Computed values

At the MACE-MPA-0+D3(BJ) (machine-learned potential) level, Ga8Te3Se3S2 [P3m1] (remark: without LO-TO splitting) shows a highest phonon wavenumber at q = 0 (without LO–TO splitting) of 296 1/cm.

At the DFT-r2SCAN level, B8 FeO [P63/mmc] (+4.5% uniaxial strain along [11-20]) shows a magnetic moment per atom of 0.00 μ_B/atom.

According to PBE+D3, wurtzite ZnTe [P6₃mc] has a mean atomic volume of 28.5 Å³/atom. When ZnTe (P63mc) is measured, the volume is 27.59 Å³/atom (diffraction).

At the RPBE level, spinel CdGa₂O₄ shows an E_f of -1.49 eV/atom. When CdGa2O4 (Fd-3m) is measured, the formation enthalpy is -324.1 kcal/mol (298 K).